First-principles data

- HfWN2 (P-6m2): PBEsol heat of formation -1.0 eV atom⁻¹
- CoGaAl (F-43m): PBE heat of formation -0.2 eV atom⁻¹
- GeSi11 (R3): optB88-vdW (remark: doubtful: it includes the strain energy of another functional's geometry) heat of formation 0.0 eV atom⁻¹
- O3-NaCoO2 (R-3m): vdW-DF-cx (remark: doubtful: it includes the strain energy of another functional's geometry) heat of formation -1.5 eV atom⁻¹
- BaSrGa4 (Pmmm): PBE heat of formation -0.5 eV atom⁻¹
- SnMoN2Br2 (P-6m2): PBE heat of formation 0.0 eV atom⁻¹
- HfTi2W3N6 (P3m1): PET-OMAD-S (machine-learned potential) heat of formation -1.0 eV atom⁻¹
- ZrMoS4, ultrathin sheet: LDA heat of formation -1.1 eV atom⁻¹
- Ti2HfCN2 (I4/mmm): PET-MAD-S 1.6 (machine-learned potential) heat of formation -1.7 eV atom⁻¹
- Li4FeF7 (F-43m): PBEsol heat of formation -2.6 eV atom⁻¹
- RuCoPtNi (Pmmm): rev-vdW-DF2 (remark: doubtful: it includes the strain energy of another functional's geometry) heat of formation 0.1 eV atom⁻¹
- ordered In0.6Al0.4Sb (Imm2): PBE (remark: doubtful: it includes the strain energy of another functional's geometry) heat of formation -0.1 eV atom⁻¹
- AuGa4 (Ccce): PET-OMat-S (machine-learned potential) heat of formation -0.1 eV atom⁻¹
- silicon diselenide (SiSe2) (I-42d): PET-OMat-S (machine-learned potential) (remark: doubtful: it includes the strain energy of another functional's geometry) heat of formation -0.4 eV atom⁻¹ [experiment: SiSe2 (Ibam): formation enthalpy = -180 kJ/mol (298 K, thermochemical tables)]
- TiNiCoAl (P4mm): rSCAN (remark: doubtful: it includes the strain energy of another functional's geometry) heat of formation -0.5 eV atom⁻¹
- MgZn5S6 (P3m1): PBEsol heat of formation -0.9 eV atom⁻¹